First-principles data

Compound & Symmetry & Case & Method & V/N [Å³ per atom] & observed \\
\hline
Si2GeSn & P-4m2 & +1% biaxial strain in the (001) plane & LDA & 24 & - \\
Co₂HfSi₂ & I4/mmm, no. 139 & -0.8% isotropic strain within the (001) plane & PBE & 13 & - \\
3C-SiC & - & - & MEAM (force field) & 10 & volume = 10.35 Å³/atom (diffraction) \\
rock-salt GaAs & Fm-3m & - & GFN1-xTB (tight binding) & 20 & GaAs (F-43m): volume = 22.59 Å³/atom (diffraction) \\
SnGeSi₄O₁₂ & C2, no. 5 & +2% isotropic strain within the (001) plane & rigid-ion Morse (force field) & 15 & - \\
Li2TaNbO6 & R-3 & -3% uniaxial strain along [11-20] & MACE-MPA-0 (machine-learned potential) & 11 & - \\
In₂O₃ & Fdd2, no. 43 & - & r2SCAN & 12 & In2O3 (R-3c): volume = 12.61 Å³/atom (diffraction) \\
GeSi₇ & P3m1, no. 156 & - & r2SCAN & 20 & - \\